DFT results

r2SCAN meta-GGA predicts that Sr2InTaO6 (C2/m, #12) has a volume per atom of 13.5 Å3/atom. Measurements on it find a volume of 13.61 Å³/atom (diffraction).
GGA-PBEsol gives A15 Nb3Au a volume per atom of 17.3 Å3/atom. In the lab, it shows a volume of 17.66 Å³/atom (diffraction).
GGA-PBEsol predicts that CaPt2Zn3 (P6/mmm) has a volume per atom of 17.0 Å3/atom.
PET-OMat-S (machine-learned potential) gives ZrTi2ZnIn2 (I4/mmm, #139) a volume per atom of 19.1 Å3/atom.
TM predicts that HgSbOSe (C2) has a volume per atom of 20.5 Å3/atom.
GGA-PBEsol gives PbSiGe6 (I-4, #82) (+3% biaxial strain parallel to (001)) a volume per atom of 25.1 Å3/atom.
HSE06 hybrid DFT predicts that Pd3In (Pm-3m, #221) (-1.5% biaxial strain parallel to (111)) has a volume per atom of 15.8 Å3/atom.
GGA-PBEsol gives W7Ir (C2/m, #12) a volume per atom of 15.5 Å3/atom.